Simulation summary

According to PBEsol, PdPtSi in P-62m, No. 189 has a density of 12.86 g/cm³, a mean nearest-neighbour distance of 2.439 Å, an a of 6.415 Å, a c of 3.584 Å and an average nearest-neighbor distance at the 4-coordinate Pt site of 2.429 Å.

According to PBE, Zr2Ti2Si3Ge in Pm, No. 6 (+1.2% biaxial strain in the (100) plane) has an a of 5.192 Å, a cell parameter along the b axis of 3.753 Å, a c of 7.483 Å, a density of 5.313 g/cm³, a mean nearest-neighbour distance of 2.574 Å and a shortest Si nearest-neighbour distance of 2.446 Å.

In experiments on TiB (Pnma), the volume is 10.67 Å³/atom (diffraction). At the PET-OMat-S (machine-learned potential) level, TiB in P4/mmm shows an atomic volume of 10.7 Å3/atom.

At the PW91 level, Mn2FeCo in P4mm, No. 99 (+1.5% biaxial strain in the (110) plane) shows a DOS within ~0.2 eV of EF of 0.919 states/eV per atom, an average vF of 1.955 10⁵ m/s, a spin polarisation near the Fermi level of 54.52 % and a maximum local spin moment of 2.635 μB.

According to PBEsol, TiW in Cmmm has an atomic volume of 15.6 Å3/atom.

According to PBEsol, MnMoC2 in P63/mmc, No. 194 (at 3 GPa) has a DOS within ~0.4 eV of EF of 0.512 states/eV per atom.

According to MACE-MPA-0 (machine-learned potential), Sc2TiSiO7 in Cm, No. 8 (+1% uniaxial strain along [100], other dimensions held) has a strain energy per atom of 1.046 meV/atom and an axial stress under uniaxial loading (tensile positive) of 2.598 GPa.

According to r2SCAN, Sn2HfTiO6 in Pmm2, No. 25 (remark: doubtful: it includes the strain energy of another functional's geometry) has an enthalpy of formation of -2.61 eV atom⁻¹.

At the LDA level, CeRu4P12 in Im-3, No. 204 (at 2 GPa) shows a lowest zone-center optical phonon frequency (negative if imaginary) of 89.68 1/cm.

At the r2SCAN level, Ni2HfTiO6 in R3, No. 146 (+0.8% biaxial strain in the (0001) plane) shows an a of 5.203 Å, a c of 13.66 Å, a density of 6.838 g/cm³, a mean nearest-neighbour distance of 1.973 Å, a shortest Ni nearest-neighbour distance of 2.036 Å and a longest Ni–neighbour distance in the first coordination sphere of 2.146 Å.

At the PBEsol level, BaCd4La in F-43m (+1.5% uniaxial strain along [001], other dimensions held) shows a mean nearest-neighbour distance of 3.207 Å, a shortest La nearest-neighbour distance of 3.574 Å and a longest La–neighbour distance in the first coordination sphere of 3.751 Å.

According to PBEsol, ordered Sn0.125Ge0.875 in P3m1, No. 156 has an atomic volume of 24.2 Å3/atom.